DFT results

| crystal | space group | case | theory | remark | static dielectric constant | experiment |
|---|---|---|---|---|---|---|
| CsKHgPb | Ama2 | - | PBEsol | doubtful | 22.6 | - |
| rhombohedral CsBiS2 | No. 160 | - | PBEsol | - | 36.5 | - |
| H-type lanthanum disilicate | - | uniaxial strain ∥ [010]: +0.8% | r²SCAN | - | 14.1 | - |
| B1 sodium fluoride | - | biaxially strained by +1.6% in the (001) plane | PBEsol | - | 5.6 | unstrained NaF (NaCl structure, Fm-3m): static permittivity 5.1 (single crystal, 298 K) |
| rhombohedral YZn2SbO6 | No. 146 | - | PBEsol | - | 20.0 | - |
| monoclinic sodium antimonite | No. 15 | - | PBEsol | doubtful | 15.2 | - |
| tetragonal cesium uranate | No. 139 | - | r2SCAN+D3(BJ) | - | 11.7 | - |
| RbBeSb | P63/mmc | - | PBEsol | doubtful | 10.9 | - |
| ScAl4N5 | Immm | - | PBEsol | - | 27.3 | Sc0.2Al0.8N (alloy, P63mc): static permittivity 14.7 (film, along c, capacitance-voltage at 500 kHz) |
| rhombohedral potassium niobate | No. 160 | biaxially strained by +2% in the (10-10) plane, cell otherwise fixed | PBEsol | - | 28.9 | unstrained KNbO3 (Amm2): static permittivity 1000 (component relevant to r42) |
| tetragonal strontium carbide | No. 139 | - | PBEsol | - | 9.8 | - |
| Li2CN2 | I4/mmm | - | LDA | - | 5.0 | - |